GaP, doped with 10^17.5 cm⁻³ C and 10^17.3 cm⁻³ S, grown at 1000 °C with anion share 0
functional: HSE (33% exact exchange) defect calculations
acceptor level: 0.0393 eV

CsCu2Cl3 (Cmcm)
functional: DFT (r2SCAN)
volume: 27 Å³ per atom
expt.: volume = 26.32 Å³/atom (diffraction)

Li2Pt (P6/mmm), (21-30) surface
functional: DFT-PBE
surface energy: 0.8 J/m²

Ga₂Ni₂Ge (P3̄m1, No. 164)
functional: DFT (r2SCAN)
calculated band gap: 0.0 eV

Si(111) functionalized with 1/3 ML each of CH₃, H and SH under +2% strain
functional: DFT-PBEsol
grafting energy: -0.0413 eV per site

GaZrAu₂(110) slab (Fm3̄m, No. 225)
functional: DFT (r2SCAN)
surface energy: 1.0 J/m²

WNa₄O₅ (C2/c, No. 15)
functional: DFT (r2SCAN)
energy of formation: -2.2 eV per atom

CuTmSi (P6₃/mmc, No. 194)
functional: DFT (r2SCAN)
volume: 18 Å³ per atom
expt.: volume = 17.69 Å³/atom (diffraction)

La2MgGe2 (P4/mbm), (201) surface
functional: DFT (r2SCAN)
work function: 3.3 eV

LuLaO₂Br₂ (Pmma, No. 51)
functional: DFT (r2SCAN)
energy of formation: -3.2 eV per atom

Si: the Si(001) surface with 2 N, 1 O and 1 H added, and 1 Si removed, structure 63af99
functional: PBEsol
energy from the start: 0.97 eV

CdCu₂Zr(111) slab (Fm3̄m, No. 225)
functional: DFT-PBE
surface energy: 1.5 J/m²